DFT results

compound, space group, case, theory, calculated band gap [eV], measured
Pb8Cd2S5Te5, #8, -, DFT (r2SCAN), 1.07, -
rutile hafnium(IV) oxide, #136, -, GW (G₀W₀@PBE), 5.75, HfO2 (amorphous): band gap 5.7 eV (electron energy loss spectroscopy)
In3Ga2AlN6 (indium gallium aluminum nitride), #8, -, HSEsol, 1.58, -
CdNiO2 (cadmium nickel oxide), #166, -, LDA (VWN)+U, 0.58, -
Mg2Cd2SeTe3, #38, "+2% [001] uniaxial strain, lateral dimensions fixed", DFT-PBE, 1.05, -
ordered MoS0.5Se1.5, #156, -, HSE06@PBE, 1.11, -
CuAl3 intermetallic, #166, +1.5% (11-20) biaxial strain, DFT-PBEsol, 0.00, -
Li5SbO5, #12, uniaxial [001] strain of -3%, HSE06@PBE, 4.79, -
Y6ScGaN8 (yttrium scandium gallium nitride), #12, uniaxial [010] strain of +1.5%, DFT-PBEsol, 0.24, -
MgZnGe2O6, R3, "+2% biaxial strain in the (0001) plane, other dimensions held", mBJ, 4.50, -
YLuAl2O6, P-3m1, -3.6% biaxial strain in the (0001) plane, HSE06@PBE, 5.92, -
anatase (titanium(IV) oxide), -, -1% (100) biaxial strain, HSEsol, 3.57, "unstrained TiO2 (anatase, I41/amd): band gap 3.2 eV"
AuIn intermetallic, #156, -, DFT (r2SCAN), 0.00, "AuIn (phase not stated): band gap 0 eV (a metal, no gap)"
Al2CH2, I-4m2, -, HSE06@PBE, 2.35, -
PdMnSb (palladium manganese antimonide), #216, with the lattice vectors of NiMnSb, DFT-PBE, 0.00, -
InBNP, R3m, -, r2SCAN+D3(BJ), 0.32, -
GaN (gallium mononitride), #194, -, HSE06@PBE, 2.30, GaN (adamantine): band gap 3.4 eV (300 K)
NbSnS4 (niobium tin sulfide), #164, with the lattice vectors of TiSnS4, rev-vdW-DF2, 0.00, -
theta-aluminum(III) oxide, #12, under +1.12% shear between [001] and [010], vdW-DF2, 4.35, "unstrained Al2O3 (θ, C2/m): band gap 7.4 eV"
TiNb5CN5, #156, under 8 GPa pressure, revTPSS, 0.00, -
AgSbSe2 (silver antimony diselenide), #123, uniaxial [110] strain of +0.75%, DFT (LDA), 0.00, unstrained AgSbSe2 (Fm-3m): band gap 0.58 eV (298 K)
ordered PtGe0.25Si0.75, #6, +1% (010) biaxial strain, PBE+rVV10L, 0.00, -
ordered Ga0.8Al0.2N, #82, -, PBE+D3, 2.19, "Ga0.8Al0.2N (alloy, wurtzite, P63mc): band gap 3.88 eV (film, 295 K, optical transmission)"
Al2B4N5As, P3m1, at 6 GPa, PBE+D3(BJ), 0.00, -